{"formula": "NaAt·2H2O", "sg": "P-1", "xc": "HSE06", "computed smallest valence-to-conduction band separation at the same k-point [eV]": 4.04, "computed energy gap including spin-orbit interaction [eV]": 3.27, "computed direct band gap with SOC [eV]": 3.27}
{"formula": "CuBa2F6", "sg": "Cmce", "xc": "HSE06", "computed smallest valence-to-conduction band separation at the same k-point [eV]": 4.75}
{"formula": "GdSeCl", "sg": "Pmmn", "xc": "r2SCAN+rVV10", "computed smallest valence-to-conduction band separation at the same k-point [eV]": 2.74}
{"formula": "AcSbF8", "sg": "P21/m", "xc": "r2SCAN", "computed smallest valence-to-conduction band separation at the same k-point [eV]": 4.87, "computed energy gap including spin-orbit interaction [eV]": 4.77}
{"formula": "Lu2S3", "sg": "Pnma", "xc": "HSE06", "computed smallest valence-to-conduction band separation at the same k-point [eV]": 1.48, "computed energy gap including spin-orbit interaction [eV]": 1.47, "measured": "Lu2S3 (R-3c): band gap 3.44 eV (295 K, optical absorption edge)"}
{"formula": "K2MnU2Te6", "sg": "C2/m", "xc": "HSE06", "computed smallest valence-to-conduction band separation at the same k-point [eV]": 1.55}
{"formula": "C13H13ClN2O", "sg": "P-1", "xc": "HSE06", "computed smallest valence-to-conduction band separation at the same k-point [eV]": 2.77, "computed energy gap including spin-orbit interaction [eV]": 2.64}
{"formula": "Ba2BiScS5", "sg": "Cmc21", "xc": "HSE06", "computed smallest valence-to-conduction band separation at the same k-point [eV]": 1.62, "computed energy gap including spin-orbit interaction [eV]": 1.42, "computed direct band gap with SOC [eV]": 1.43}
{"formula": "LiTaOsGe", "sg": "F-43m", "xc": "HSE06", "computed smallest valence-to-conduction band separation at the same k-point [eV]": 2.22, "computed energy gap including spin-orbit interaction [eV]": 1.13, "computed direct band gap with SOC [eV]": 2.14}
{"formula": "IrSrNa2O4", "sg": "I-4m2", "xc": "HSE06", "computed smallest valence-to-conduction band separation at the same k-point [eV]": 2.45}
{"formula": "Ag2S2O7", "sg": "C2/m", "xc": "HSE06", "computed smallest valence-to-conduction band separation at the same k-point [eV]": 4.65, "computed energy gap including spin-orbit interaction [eV]": 4.05}
{"formula": "Ru4BiGd3O14", "sg": "R-3m", "xc": "r2SCAN", "computed smallest valence-to-conduction band separation at the same k-point [eV]": 0.30, "computed energy gap including spin-orbit interaction [eV]": 0.15}
{"formula": "ordered Hf0.5Zr0.5CoSb", "sg": "Pm", "xc": "r2SCAN", "computed smallest valence-to-conduction band separation at the same k-point [eV]": 1.28, "computed energy gap including spin-orbit interaction [eV]": 1.24}
{"formula": "C8H8Ag2N6O11Zn", "sg": "P-1", "xc": "r2SCAN+rVV10", "computed smallest valence-to-conduction band separation at the same k-point [eV]": 2.60}
{"formula": "BeGa2S4", "sg": "I-42m", "xc": "HSE06", "computed smallest valence-to-conduction band separation at the same k-point [eV]": 3.43, "computed energy gap including spin-orbit interaction [eV]": 3.41}
{"formula": "RuSrO3", "sg": "Cm", "xc": "GW (G0W0 from HSE06)", "computed smallest valence-to-conduction band separation at the same k-point [eV]": 1.26, "quasi-particle pole strength at the valence band top": 0.72, "CBM quasiparticle weight Z": 0.71}